Simulation summary

When Ca2CrMoO8 [I-4m2] is calculated with rMS-RPBEl, the volume is 15.3 Å3/atom.
We ran MACE-MPA-0 (machine-learned potential) on W8Al3C [P422] and found that its volume is 14.4 Å3/atom.
When tetragonal Hf2Ag [I4/mmm] is calculated with optB88-vdW, the volume is 20.7 Å3/atom.
We ran MACE-MPA-0 (machine-learned potential) on monoclinic Sr2Pb3GeSb3As [Cm] and found that its volume is 33.1 Å3/atom.
When tetragonal AgAlSiSe4 [I-4] (-1% uniaxial strain along [001]) is calculated with PET-OMAD-S (machine-learned potential), the volume is 23.7 Å3/atom.
When monoclinic GaScAl2N4 [Cm] is calculated with r2SCAN meta-GGA, the volume is 9.4 Å3/atom.
We ran r2SCAN meta-GGA on alpha-V2O5 [Pmmn] (+3% biaxial strain in the (100) plane) and found that its volume is 13.3 Å3/atom. In the lab, unstrained V2O5 (Pmmn) shows a volume of 12.80 Å³/atom (292 K, diffraction).
We ran GFN1-xTB (tight binding) on Ag4Cl3Br [I-42m] (+0.75% uniaxial strain along [001]) and found that its volume is 28.7 Å3/atom.